Simulation summary

Compound	Symmetry	Case	experiment	Theory	Remark	Result
Nb9Fe2Ru	C2/m	+2% biaxial strain in the (001) plane	-	SevenNet-0 (machine-learned potential)	-	volume per atom 17 Å3/atom
ZrGe4SiN8	R3m, rhombohedral	-	-	r2SCAN	-	minimum optical phonon frequency ω_min at the Γ point (imaginary modes negative) 91.90 cm-1; Tr(κ_L)/3 at 300 K 7.827 W m-1 K-1; in-plane (⊥ c) lattice thermal conductivity at 300 K 7.731 W m-1 K-1; phonon thermal conductivity along the c-axis at 300 K 8.017 W m-1 K-1; orientation-averaged phonon thermal conductivity at 300 K for isotopically pure material 7.956 W m-1 K-1
Al4NAs2P	I-4	-	-	r2SCAN	without LO-TO splitting	highest-frequency Γ mode without LO–TO splitting 583 cm-1
PbLaAgSeTe2	Cmcm	-	-	PBEsol	-	transverse sound velocity v_t of the polycrystalline aggregate 1.456 km/s; Debye temperature from elastic wave velocities 159.0 K
In2Sr2Si2PN5	P1, triclinic	-	-	r2SCAN	-	directionally averaged hole effective mass (harmonic mean) 1.668 mₑ
Zn6Cu2Ag2LuLa	Imm2, orthorhombic	-	-	rev-vdW-DF2	-	N(E) within ~0.4 eV of E_F 0.455 states/eV per atom
NbRbS2	P-6m2, hexagonal	-	-	SCAN	-	calculated bandgap energy 0.9 eV
Ti3ZrHf2N6	C2/m, monoclinic	-	-	WC	doubtful: it includes the strain energy of another functional's geometry	ΔH_mix relative to HfTiN2 (R-3m) and ZrTiN2 (R-3m) -0.312 meV/atom
TaVP2	P-3m1, trigonal	-	-	RPA@r²SCAN	-	ΔH_f -0.9 eV atom⁻¹
FeInB2O6	R-3, rhombohedral	uniaxially strained by -1% along [11-20]	-	PBEsol	not the ground state	maximum site-projected spin moment 3.969 μB; strain energy per atom 0.758 meV/atom; stress along the uniaxial loading direction (positive for tension) -2.495 GPa
Mg2Cl3Br	Pmm2, orthorhombic	-	-	LDA	-	ΔH_f -1.9 eV atom⁻¹
Ge5SiN8	F-43m, cubic	+1.5% biaxial strain in (111), no Poisson relaxation	-	r2SCAN	-	strain energy per atom 8.992 meV/atom; mean biaxial stress (tension positive) 9.633 GPa
Al5P2As2Sb	R3m, rhombohedral	-	-	r²SCAN+SOC	-	volume per atom 23 Å3/atom
SnPd8Ge	C2/m, monoclinic	-	-	r2SCAN	-	ΔH_f -0.3 eV atom⁻¹
ZrZnO3	R-3, rhombohedral	-	-	PBEsol	without LO-TO splitting	highest-frequency Γ mode without LO–TO splitting 644 cm-1
Zn4Mg2S5Se	Pmm2, orthorhombic	-	-	MACE-MPA-0 (machine-learned potential)	-	ΔH_f -0.8 eV atom⁻¹
Al3InP3Sb	Pmm2, orthorhombic	-	-	PBEsol	-	minimum optical phonon frequency ω_min at the Γ point (imaginary modes negative) 60.93 cm-1
NbSi2C3	I-4m2, tetragonal	-	-	r2SCAN	-	length of lattice vector a 3.167 Å; cell length c 13.97 Å; ρ 4.390 g/cm3; mean nearest-neighbor separation 1.935 Å
GaInPSb	R3m, rhombohedral	-	-	PBEsol	-	volume per atom 27 Å3/atom
HfAl2MgO6	R3, rhombohedral	-	-	DD-r²SCANH+SOC	-	calculated bandgap energy 8.4 eV
Mg3NSb	Pm-3m, cubic	-	Mg3NSb (Pm-3m): smallest direct gap = 1.3 eV (film, 295 K, optical absorption onset)	HSE06	-	calculated bandgap energy 1.4 eV
TiSc2SrO6	P-3m1, trigonal	-	-	LDA	-	ΔH_f -3.4 eV atom⁻¹
CaMgSb	I4/mmm	-	-	LAK	-	calculated bandgap energy 0.0 eV
AlAuSe2	C2/c, monoclinic	-	-	WC	doubtful: it includes the strain energy of another functional's geometry	ΔH_f -0.5 eV atom⁻¹